DFT results

Task: estimate the DFT-r2SCAN result for the Na-Au-Bi compound Na2AuBi2 [C2/m, #12].
Answer: volume 28.3 Å³ per atom

Task: estimate the evGW0 result for pyrochlore Cd2Sb2O7.
Answer: calculated band gap 3.03 eV

Task: estimate the r²SCAN+U result for Co2SiO4 [Pnma, #62].
Answer: volume 10.6 Å³ per atom
Experiment gives Co2SiO4 (Pnma) a volume of 10.56 Å³/atom (diffraction).

Task: estimate the DFT-r2SCAN result for hafnium nickel phosphide (HfNi4P2) [P4_2/mnm, #136].
Answer: energy of formation -0.80 eV per atom

Task: estimate the DFT-HSE06 result for AgCuHgSiS4 [I-4].
Answer: calculated band gap 1.46 eV

Q: What does DFT-r2SCAN give for titanium vanadium oxide (Ti2VO5) [C2/c, #15]?
A: The volume is 10.5 Å³ per atom.

Q: What does DFT-r2SCAN give for the (10-11) face of Ho-Fe-Al compound Ho2Fe3Al [R-3m, #166]?
A: The surface energy is 1.68 J/m².

Task: estimate the DFT-r2SCAN result for Cd2Ge2As3N [C2, #5].
Answer: net moment 0.00 μB per atom